Simulation summary

compound; symmetry; case; method; remark; result; experiment
orthorhombic CsGaP; Immm; -; DFT (r2SCAN); -; formation enthalpy -0.42 eV atom⁻¹; -
trigonal MgCdZnAs2; P3m1; -; DFT (r2SCAN); -; formation enthalpy -0.36 eV atom⁻¹; -
CuAlTe2; I-42d; (102) surface; r2SCAN+rVV10; -; surface energy 0.57 J m-2; -
orthorhombic Ti3InN; Cmcm; -; DFT (r2SCAN); -; formation enthalpy -1.00 eV atom⁻¹; -
Li6ScGaN4; I213; (111) surface; DFT (r2SCAN); may be polar; surface energy 1.03 J m-2; -
tetragonal MgAl2Te4; I-4; -; MPB, on r2SCAN+rVV10 with the gap of HSE06; -; minimum wavelength for anomalous GVD in a waveguide 752 nm; -
tetragonal Ag2ZnTiTe4; I-42m; -; DFT (r2SCAN); -; total magnetic moment per atom 0.00 μ_B/atom; -
monoclinic GeSi8As7; P2/m; -; Boltzmann equation in r2SCAN; -; "relative coherence contribution to the lattice thermal conductivity at 300 K (BTE, r2SCAN) 0.41 %; lattice thermal conductivity anisotropy κ_max/κ_min at 300 K (r2SCAN) 38.8; lowest directional κ_L at 300 K (r2SCAN) 1.34 W/(m K); mean phonon Γ/ω (r2SCAN, 300 K) 0.4 %; κ_l,avg (300 K, phonon BTE, r2SCAN) 25.26 W/(m K)"; -
Zn2Be11S12; C2; -; DFT (r2SCAN); -; volume 15.2 Å3/atom; -
monoclinic CuB3S4(71-3); C2/m; -; DFT (r2SCAN); -; surface energy 0.63 J m-2; -
orthorhombic Ca2SnTeO7; Imma; -; hybrid DFT (HSE06); -; calculated electronic band gap 4.03 eV; -
BiRhTe; P213; -; r2SCAN+rVV10; -; formation enthalpy -0.44 eV atom⁻¹; -
trigonal V4S7; P-3; -; DFT (r2SCAN); the magnetic order is undecided; total magnetic moment per atom 0.55 μ_B/atom; -
orthorhombic Na3Cu3SeS2; Cmcm; -; r2SCAN+rVV10; -; bulk modulus K 52 GPa; -
tetragonal Ag2ZnGeTe4; I-4; -; HSE06+D3; -; total magnetic moment per atom 0.00 μ_B/atom; -
tetragonal MnFe3Ni4; I4/mmm; -; DFT (r2SCAN); -; volume 11.5 Å3/atom; -
tetragonal ErCo2B2C; I4/mmm; -; DFT (r2SCAN); 4f moments left out; "site magnetic moment (max.) 1.00 μ_B; net magnetization 0.00 T; magnitude of the spin polarisation of the Fermi-level density of states 0.00 %; magnetic energy difference ΔE = E_other − E_FM (lowest-energy other order) -32 meV per magnetic atom"; saturation moment per atom 1.167 μB (polycrystal, in a saturating field, 1.4 K, high-field magnetization)
tetragonal Ti4NbN5; I4/m; -; DFT (r2SCAN); -; volume 9.8 Å3/atom; -
CaHf3C2N2; P63/mmc; -; Meep, on r2SCAN; -; "extinction ratio of the wire-grid polarizer at 193 nm 35.1 dB; wire grid polariser transmission at 193 nm 25 %"; -
rhombohedral lithium borocarbide (LiBC); R3m; -; vdW-DF3-opt2; -; formation enthalpy -0.33 eV atom⁻¹; -
orthorhombic ScTc2SiC(001); Cmcm; -; DFT (r2SCAN); -; electron work function 3.77 eV; -
tetragonal Tl2HgS4; I-42m; -; r2SCAN+rVV10; -; formation enthalpy -0.19 eV atom⁻¹; -
monoclinic AgNi4O5; C2/m; -; DFT (r2SCAN); -; "D_calc 7.26 g/cc; energy above the lowest-energy combination of other phases 124 meV atom⁻¹; atomisation energy per atom 4.47 eV atom⁻¹; density of states at the Fermi energy 0.14 per eV per atom"; -
rhombohedral Ti2TaNb4; R-3m; -; DFT (r2SCAN); -; volume 17.8 Å3/atom; -
Sc3Al5O12; Ia-3d; -; DFT (r2SCAN); -; formation enthalpy -3.49 eV atom⁻¹; -
triclinic In2TeO5; P-1; -; r2SCAN+rVV10; -; formation enthalpy -1.51 eV atom⁻¹; -
monoclinic CoTiNb2O8; C2; -; derived from displacements and Berry phases for the dielectric response (r2SCAN+U); -; lowest IR-active phonon frequency 79 cm^-1; -
monoclinic Ti2NbWO8; P2/m; -; r2SCAN+U; -; "site magnetic moment (max.) 0.76 μ_B; net magnetization 0.00 T; magnetic energy difference ΔE = E_other − E_FM (lowest-energy other order) -102.7 meV per magnetic atom"; -
cubic MnFe2Co(110); F-43m; -; DFT (r2SCAN); -; surface energy 2.22 J m-2; -
monoclinic CsSbTe4; C2/c; -; r2SCAN+rVV10; -; formation enthalpy -0.36 eV atom⁻¹; -
cubic Ga3S4; Fd-3m; -; DFT (r2SCAN); -; "shear modulus of elasticity 26 GPa; Young's modulus (Y) 71 GPa"; -
LuV(BO3)2; R-3; -; r2SCAN+U; -; volume 10.1 Å3/atom; -